DFT results

monoclinic AgPdSr<sub>2</sub> (No. 11), (010) facet, film 9.2 angstroms in thickness
functional: HSE
density of states N(E) averaged over approximately E<sub>F</sub> ± 0.2 eV: 0.526 states/eV per atom

Bi4Sb2Se4Te5 (P1), P substituting for Sb (next to 4 Se and 2 Te), 1 in 4
functional: rVV10
substitutional energy: 0.85 eV

monoclinic CuCaF<sub>5</sub> (No. 15)
functional: Hartree-Fock
remark: not the ground state
largest on-site spin moment: 1.779 μ_B

hexagonal MoTe<sub>2</sub> (No. 187), Ta substitutional on Mo (site 2 of 3), 1-in-12 replacement
functional: HSE
calculated width of the largest electronic gap close to E<sub>F</sub>: 0.934 eV
calculated energy of the lowest unoccupied state relative to the highest occupied state: 0.000 eV
lab value: undoped MoTe2 (phase not stated): band gap = 1.0 eV (layer-type structure)

tetragonal Sn<sub>2</sub>Co (No. 140), (101) facet, film 10.2 angstroms in thickness
functional: r2SCAN+rVV10
calculated energy band gap: 0.00 eV

CaMnF6 (R-3), Cu substituting for Ca, 1 in 4
functional: mBEEF
remark: doubtful: it includes the strain energy of another functional's geometry
substitutional energy: 8.16 eV

CaAg2GeF8 (Cmmm)
functional: HSE
calculated width of the largest electronic gap close to E<sub>F</sub>: 3.675 eV
calculated energy of the lowest unoccupied state relative to the highest occupied state: 3.675 eV

orthorhombic Sc<sub>4</sub>CP<sub>2</sub> (No. 55), (010) facet, film 5.2 angstroms in thickness
functional: GGA-PBEsol
workfunction: 3.12 eV

orthorhombic Zn<sub>3</sub>CuSr (No. 63)
functional: GGA-PBEsol
enthalpy of formation: -0.15 eV atom⁻¹

monoclinic Ga<sub>6</sub>P<sub>3</sub>As<sub>2</sub>Sb (No. 8), neutral Ga-site vacancy (site 5 of 6), supercell of 36 atoms
functional: r²SCAN
mean outward NN displacement Δr around the defect: -0.239 Å
maximum displacement of a host atom from its unrelaxed position: 0.735 Å

orthorhombic ZrHfSe<sub>10</sub> (No. 38)
functional: r2SCAN+D3(BJ)
enthalpy of formation: -0.77 eV atom⁻¹

monoclinic Sn<sub>3</sub>CdMg<sub>2</sub>O<sub>6</sub> (No. 8), neutral Mg-site vacancy (site 2 of 2), 48-atom host supercell, chemical potentials taken from the elemental phases
functional: MS0
remark: doubtful: it includes the strain energy of another functional's geometry
formation enthalpy: 7.08 eV

monoclinic Ga<sub>2</sub>SSe<sub>2</sub> (No. 8)
functional: GGA-PBEsol
reciprocal of the direction-averaged inverse hole effective mass: 0.756 m_e
polycrystalline shear modulus in the Voigt-Reuss-Hill approximation: 21.00 GPa
Young's modulus (Voigt–Reuss–Hill average): 52.11 GPa
Poisson's ratio (Hill): 0.241
polycrystalline longitudinal sound velocity: 3.633 km s⁻¹

monoclinic Hg<sub>2</sub>Cd<sub>8</sub>TeS<sub>3</sub>Se<sub>6</sub> (No. 6)
functional: GGA-PBEsol
enthalpy of formation: -0.47 eV atom⁻¹

orthorhombic LaS<sub>2</sub> (No. 62), (100) facet, film 12.1 angstroms in thickness
functional: LDA
calculated energy band gap: 0.41 eV

SrAgBi (F-43m)
functional: r2SCAN+D3(BJ)
volume per atom: 29.8 Å³/atom
lab value: SrAgBi (P63/mmc): volume = 29.10 Å³/atom (diffraction)